r2SCAN predicts that CaLaNi2Si4 in Amm2 ((100) in-plane biaxial strain of +2%) has a mean atomic volume of 17.9 A^3/atom.

HSE06 predicts that CuHg2BS4 in I-4 (-0.75% [100] uniaxial strain) has a mean atomic volume of 19.3 A^3/atom.

r2SCAN+D3(BJ)-ATM gives KYS2 in R-3m a mean atomic volume of 25.5 A^3/atom. Experiment gives it a volume of 25.54 Å³/atom (293 K, diffraction).

PBEsol gives spinel CdAl2O4 in Fd-3m a mean atomic volume of 10.6 A^3/atom.

r2SCAN+SOC gives Sr4MgAg in P4/mmm a mean atomic volume of 40.4 A^3/atom.

r2SCAN gives AgCu5Sn2 in Amm2 a mean atomic volume of 14.9 A^3/atom.

HSEsol predicts that MgLu2HfO6 in R-3 has a mean atomic volume of 12.3 A^3/atom.

HISS+SOC predicts that NbMo2 in Cmcm has a mean atomic volume of 16.1 A^3/atom.

SevenNet-0 (machine-learned potential) gives Y3RhGa3Si2 in P-62m a mean atomic volume of 19.4 A^3/atom.

r2SCAN+rVV10 gives ordered HfMoS0.5Se2.5Te in Pm a mean atomic volume of 23.5 A^3/atom.

HSE06 gives Hf6CNO in P312 (-1.5% [1-100] uniaxial strain) a mean atomic volume of 15.5 A^3/atom.

r2SCAN+SOC predicts that ordered Rb0.5K0.5SbS2 in C2 ((001) in-plane biaxial strain of +1.6%) has a mean atomic volume of 32.4 A^3/atom.